According to B3LYP, rock-salt titanium nitride has a volume of 10 Å^3/atom. In experiments on TiN (Fm-3m), the volume is 9.51 Å³/atom (diffraction).

According to r²SCAN+D3, B1 lutetium nitride has a volume of 13 Å^3/atom. In the lab, LuN (Fm-3m) shows a volume of 13.53 Å³/atom (diffraction).

At the BEEF-vdW level, spinel zinc gallate (Fd-3m) shows a volume of 11 Å^3/atom.

At the DFT-r2SCAN level, Cr5Ge3 (I4/mcm) shows a volume of 15 Å^3/atom.

According to B3LYP, rock-salt calcium selenide (Fm-3m) has a volume of 27 Å^3/atom.

At the B3LYP level, orthorhombic CdCsSe3Tb (Cmcm) shows a volume of 35 Å^3/atom. Experiment gives it a volume of 31.23 Å³/atom (153 K, diffraction).

According to PET-OMATPES (a learned potential that was trained on r²SCAN), at its own relaxed structure and not DFT's, orthorhombic strontium tetraborate (Pmn2_1) has a volume of 8 Å^3/atom. In experiments on it, the volume is 8.42 Å³/atom (diffraction).

According to vdW-DF2, fluorite-type lutetium dihydride has a volume of 11 Å^3/atom. In experiments on LuH2 (Fm-3m), the volume is 10.62 Å³/atom (diffraction).

According to optB86b-vdW, monoclinic Al3H3Mn2O14Si3 (P2_1/m) has a volume of 9 Å^3/atom. Experimentally, it has a volume of 9.33 Å³/atom (diffraction).

According to PBE+D3, rock-salt ytterbium monosulfide (Fm-3m) has a volume of 21 Å^3/atom. When YbS (Fm-3m) is measured, the volume is 22.87 Å³/atom (diffraction).

According to DFT-HSE06, monoclinic lithium carbonate has a volume of 10 Å^3/atom. In experiments on Li2CO3 (C2/c), the volume is 9.74 Å³/atom (diffraction).

According to PBE0, L12 YPd3 (Pm-3m) has a volume of 17 Å^3/atom. In experiments on it, the volume is 16.89 Å³/atom (diffraction).